{"formula": "tetragonal AuCsCl3 perovskite", "xc": "r2SCAN-L", "lattice parameter along the a axis [Å]": 7.459, "c-axis length [Å]": 10.954, "observed": "a = 7.495, c = 10.88 Å (tetragonal distorted perovskite, powder X-ray diffraction)"}
{"formula": "Cd2SrSb2", "sg": "No. 164", "xc": "r2SCAN+D4", "lattice parameter along the a axis [Å]": 4.731, "c-axis length [Å]": 7.832, "observed": "a = 4.709, c = 7.822 Å (diffraction)"}
{"formula": "full-Heusler MnFe2Si", "xc": "BLYP", "lattice parameter along the a axis [Å]": 5.667, "observed": "a = 5.67 Å (polycrystal, 295 K, X-ray diffraction)"}
{"formula": "Ga4Mn", "sg": "No. 229", "xc": "MS2", "lattice parameter along the a axis [Å]": 5.536, "observed": "a = 5.596 Å (cubic PtHg4 type, 300 K, powder X-ray diffraction)"}
{"formula": "1T-zirconium diselenide", "xc": "BLYP", "remark": "it relaxed far from the starting structure", "lattice parameter along the a axis [Å]": 3.893, "c-axis length [Å]": 11.303, "observed": "a = 3.77, c = 6.14 Å (CdI2 type)"}
{"formula": "3R-ZrCl2", "sg": "R3m", "xc": "vdW-DF3-opt2", "lattice parameter along the a axis [Å]": 3.378, "c-axis length [Å]": 19.218, "observed": "a = 3.38 Å (3-layer polytype)"}
{"formula": "BiCsGeS4", "sg": "No. 14", "xc": "MS2", "lattice parameter along the a axis [Å]": 6.605, "lattice parameter b [Å]": 6.923, "c-axis length [Å]": 19.339, "angle β between lattice vectors a and c [°]": 112.10}
{"formula": "ytterbium(II) chloride (YbCl2)", "sg": "No. 61", "xc": "revPBE", "lattice parameter along the a axis [Å]": 6.869, "lattice parameter b [Å]": 13.532, "c-axis length [Å]": 7.065, "observed": "a = 6.7, b = 13.18, c = 6.96 Å (diffraction, on the paper's own axes)"}
{"formula": "tetragonal pentamolybdenum trisilicide", "xc": "revPBE", "lattice parameter along the a axis [Å]": 9.715, "c-axis length [Å]": 4.934, "observed": "a = 9.648, c = 4.913 Å (W5Si3 type)"}
{"formula": "InHfPd2", "sg": "No. 225", "xc": "revTPSS", "lattice parameter along the a axis [Å]": 6.499, "observed": "a = 6.53 Å (L2_1 Heusler, polycrystal, powder XRD)"}
{"formula": "ScPd", "sg": "Pm-3m", "xc": "LAK", "lattice parameter along the a axis [Å]": 3.346, "observed": "a = 3.282 Å (CsCl type)"}
{"formula": "delafossite CuLaO2", "xc": "revPBE", "lattice parameter along the a axis [Å]": 3.889, "c-axis length [Å]": 17.176, "observed": "a = 3.833, c = 17.092 Å (delafossite)"}
{"formula": "AlSb", "sg": "F-43m", "xc": "DFT (PBE)", "lattice parameter along the a axis [Å]": 6.225, "observed": "a = 6.135 Å (zinc blende)"}
{"formula": "tetragonal zircon BVO", "sg": "No. 141", "xc": "RPBE", "lattice parameter along the a axis [Å]": 7.491, "c-axis length [Å]": 6.506, "observed": "a = 7.3, c = 6.457 Å (zircon)"}
{"formula": "mercury(II) chloride (HgCl2)", "sg": "No. 62", "xc": "PBE+D3", "lattice parameter along the a axis [Å]": 12.690, "lattice parameter b [Å]": 6.042, "c-axis length [Å]": 4.341, "observed": "a = 12.735, b = 5.963, c = 4.325 Å (diffraction, on the paper's own axes)"}
{"formula": "tetravanadium heptoxide (V4O7)", "sg": "No. 2", "xc": "B3LYP", "lattice parameter along the a axis [Å]": 5.569, "lattice parameter b [Å]": 6.894, "c-axis length [Å]": 7.020, "α [°]": 63.45, "angle β between lattice vectors a and c [°]": 71.38, "interaxial angle gamma [°]": 76.33, "observed": "a = 5.504 Å (four-circle X-ray diffraction, on the paper's own axes)"}
{"formula": "half-Heusler SnPdHf", "xc": "vdW-DF-cx", "lattice parameter along the a axis [Å]": 6.285, "observed": "a = 6.299 Å (diffraction)"}
{"formula": "Ti2Ga", "sg": "P63/mmc", "xc": "RPBE", "lattice parameter along the a axis [Å]": 4.568, "c-axis length [Å]": 5.531, "observed": "a = 4.514 Å (B8_2 (Ni2In type))"}
{"formula": "InSb2S4Cl", "sg": "No. 12", "xc": "vdW-DF3-opt2", "lattice parameter along the a axis [Å]": 19.845, "lattice parameter b [Å]": 3.873, "c-axis length [Å]": 11.421, "angle β between lattice vectors a and c [°]": 118.36, "observed": "a = 19.877, b = 3.852, c = 11.484 Å (293 K, X-ray diffraction, on the paper's own axes)"}
{"formula": "Au2Ho", "sg": "No. 139", "xc": "SCAN", "lattice parameter along the a axis [Å]": 3.671, "c-axis length [Å]": 8.874, "observed": "a = 3.677, c = 8.942 Å (diffraction)"}
{"formula": "Th3Si2", "sg": "No. 127", "xc": "vdW-DF-cx", "lattice parameter along the a axis [Å]": 7.791, "c-axis length [Å]": 4.117, "observed": "a = 7.841, c = 4.166 Å (tetragonal)"}
{"formula": "W10O29", "sg": "P2/m", "xc": "BEEF-vdW", "lattice parameter along the a axis [Å]": 12.280, "lattice parameter b [Å]": 3.801, "c-axis length [Å]": 23.919, "angle β between lattice vectors a and c [°]": 94.97, "observed": "a = 12.08, b = 3.782, c = 23.62 Å (polycrystal, powder X-ray diffraction, on the paper's own axes)"}
{"formula": "CsTa3O6(SeO3)2", "sg": "P-3m1", "xc": "MS2", "lattice parameter along the a axis [Å]": 5.539, "c-axis length [Å]": 10.774, "observed": "a = 5.515, c = 10.571 Å (293 K, diffraction)"}
{"formula": "La3Si2", "sg": "No. 127", "xc": "revPBE+D3", "lattice parameter along the a axis [Å]": 7.802, "c-axis length [Å]": 4.342, "observed": "a = 7.87, c = 4.5 Å"}